DFT results

* ZrTiSe₄ (P2/m, No. 10), Bi on the Se site (next to 2 Ti and 1 Zr), 6.25% Bi doping: r2SCAN+D3(BJ) lattice constant a 6.099 Å, lattice constant b 3.680 Å, lattice constant c 6.364 Å, mean distance from the doped site to its 3 nearest neighbours 2.949 Å, change in volume per atom 0.555 %
* HfW₂TiSi₄ (Pm, No. 6), Ga on the Si site (site 1 of 4), 1 of 16 replaced: DFT-r2SCAN lattice constant a 4.893 Å, lattice constant b 4.005 Å, lattice constant c 6.160 Å, mean distance from the doped site to its 10 nearest neighbours 2.680 Å, change in volume per atom 0.484 %
* Tl₂GeSe₃ (P1̄, No. 2): DFT-r2SCAN lattice constant a 7.004 Å, lattice constant b 7.076 Å, lattice constant c 8.824 Å [experiment: a = 6.925, b = 6.934, c = 8.771 Å (X-ray diffraction, on the paper's own axes)]
* Sc₆Au₅Ag, (010)-cut slab, slab thickness ca. 7 Å, Miller indices {110} referred to the underlying cubic lattice: DFT-PBEsol lattice constant a 4.745 Å, lattice constant b 6.698 Å, mean distance to the nearest neighbour 2.824 Å, height between the outermost atoms 4.815 Å
* YSc4InN6 (P3m1): DFT-r2SCAN lattice constant a 3.258 Å, lattice constant c 15.82 Å
* Y₃SnTe₂ (Immm, No. 71), I on the Te site, 5.56% I doping: DFT-r2SCAN lattice constant a 4.401 Å, lattice constant b 6.180 Å, lattice constant c 13.21 Å, mean distance from the doped site to its 6 nearest neighbours 3.255 Å, change in volume per atom 0.224 %
* Y3Rh9Sn3Si2 (P-62m), Sc substituting for Y, 1 in 6: DFT-r2SCAN lattice constant a 9.721 Å, lattice constant c 3.481 Å, mean distance from the doped site to its 17 nearest neighbours 3.141 Å, change in volume per atom -0.847 %
* U₃Pd₃Sb₄ (I4̄3d, No. 220), Bi on the Sb site, 1 of 16 replaced: DFT-PBEsol lattice constant a 9.601 Å, mean distance from the doped site to its 3 nearest neighbours 2.771 Å, change in volume per atom 0.432 %
* TiMo₃S₂Se₆ (P3m1, No. 156): r2SCAN+rVV10 lattice constant a 3.310 Å, lattice constant c 25.67 Å
* Ga₃AlB₄N₈ (Cm, No. 8): r2SCAN+rVV10 lattice constant a 6.310 Å, lattice constant b 5.637 Å, lattice constant c 8.661 Å
* TaNbWAl₉ (Fmm2, No. 42): DFT-r2SCAN lattice constant a 5.403 Å, lattice constant b 8.438 Å, lattice constant c 16.21 Å
* Pd₃V₂S₈, 2D slab: DFT-PBEsol lattice constant a 7.106 Å, height between the outermost atoms 7.943 Å
* ZrMo2O8 (C2/m): r2SCAN+rVV10 lattice constant a 9.714 Å, lattice constant b 6.023 Å, lattice constant c 5.385 Å
* HfPtNiZn (I4̄m2, No. 119): DFT-r2SCAN lattice constant a 3.984 Å, lattice constant c 7.475 Å
* Zr₂CuS₄ (I4₁/amd, No. 141), Au on the Cu site, 1 of 4 replaced: DFT-r2SCAN lattice constant a 7.397 Å, lattice constant c 10.49 Å, mean distance from the doped site to its 4 nearest neighbours 2.414 Å, change in volume per atom 2.000 %
* BaCoO₃ (barium cobaltite) (R3̄m, No. 166), Mn on the Co site (site 1 of 2), 1 of 6 replaced: DFT-PBEsol lattice constant a 5.573 Å, lattice constant c 20.58 Å, mean distance from the doped site to its 6 nearest neighbours 1.878 Å, change in volume per atom 0.425 %